Task: estimate the r²SCAN result for the (11-20) face of MgTiN2 (R-3m, no. 166) (4.5 Å thick film).
Answer: surface energy 3.07 J/m²

Task: estimate the HSE06 result for Ba3Au (Cmcm, no. 63).
Answer: electronic density of states near the Fermi level (within about 0.2 eV) 1.092 states/eV per atom

Task: estimate the PBEsol result for tin substituting for bismuth in Rb2KAu3Bi2 (R-3m, no. 166) (1 in every 8 substituted) (remark: doubtful).
Answer: energy of substitution 0.20 eV

Q: What does HSE06 give for AgGaS2 (I4/mcm, no. 140)?
A: The onset of the high-absorption region (α ≥ 10/μm) is 3.441 eV, the reflectivity at 589 nm is 20.92 %, the n(193 nm) is 2.595 and the 193 nm extinction coefficient is 2.119.
In the lab, AgGaS2 (chalcopyrite, I-42d) shows a refractive index of 2.4.

Q: What does PBEsol+DMFT give for the (11-20) face of BaRuPtO6 (P312, no. 149) (10.5 Å thick film)?
A: The theoretical band gap Eg is 0.00 eV.

Task: estimate the optPBE-vdW result for a slab cut parallel to the (10-10) plane of Zr6CuAs2 (about 13 Å thick, orientation given in the ordered crystal's axes, with hafnium in place of the outermost zirconium).
Answer: electronic density of states near the Fermi level (within about 0.2 eV) 0.948 states/eV per atom

Q: What does HLE17 give for iron substituting for iridium in IrCoSi (P4/nmm, no. 129) (1 in every 8 substituted) (remark: doubtful: the cells may be in different spin or electronic states, so their differences needn't come from the stated change)?
A: The electronic density of states near the Fermi level (within about 0.4 eV) is 0.656 states/eV per atom and the M_tot per cell is 13.63 Bohr magnetons.

Q: What does r2SCAN+SOC give for antimony substituting for germanium (9-fold site) in Zr5Ge3 (Fmmm, no. 69) (1 in every 12 substituted)?
A: The electronic density of states near the Fermi level (within about 0.4 eV) is 0.843 states/eV per atom.

Q: What does vdW-DF2 give for indium substituting for thallium in AgTl2CrCl6 (C2/m, no. 12) (1 in every 8 substituted)?
A: The theoretical widest band gap in the vicinity of the Fermi level is 1.066 eV and the theoretical energy gap between occupied and unoccupied states is 1.066 eV.

Q: What does mBEEF give for oxygen substituting for carbon in Ta3Al2C (P4132, no. 213) (1 in every 4 substituted)?
A: The energy of substitution is -1.90 eV.

Task: estimate the BLYP result for Al substituting for Mg in Mg2NiCu3 (R-3m) (1 in 8) (remark: doubtful: it includes the strain energy of another functional's geometry).
Answer: energy of substitution 0.14 eV

Q: What does PBEsol give for RhCoAl2 (Fm-3m)?
A: The wavenumber of the lowest-lying optical phonon at the Brillouin zone centre (negative if imaginary) is 219.2 cm^-1.

Task: estimate the HISS result for the (110) surface of Ti2MoSb (P4/mmm) (12.0 Å film) (remark: doubtful: it includes the strain energy of another functional's geometry).
Answer: surface energy 1.58 J/m²

Task: estimate the optB88-vdW result for a slab cut parallel to the (100) plane of Rb2NbO3F (t ≈ 10 Å, outermost Rb atoms replaced with Cs).
Answer: E_vac − E_CBM 3.44 eV

Task: estimate the r²SCAN result for Fe3Ge (Fm-3m).
Answer: electronic density of states near the Fermi level (within about 0.2 eV) 0.698 states/eV per atom, average vF 4.017 10⁵ m/s, spin polarisation near the Fermi level -43.29 % and maximum local spin moment 2.608 Bohr magnetons
As measured, Fe3Ge (Pm-3m) has an ordered moment of 2.2 μB (for Fe, magnetization and Mossbauer spectroscopy).

Q: What does optB88-vdW give for a neutral indium monovacancy (site 6 of 6) in In6N3PAs2 (Cm, no. 8) (vs. pure elements, 36 atoms/cell) (remark: doubtful: it includes the strain energy of another functional's geometry)?
A: The E_form is 1.90 eV.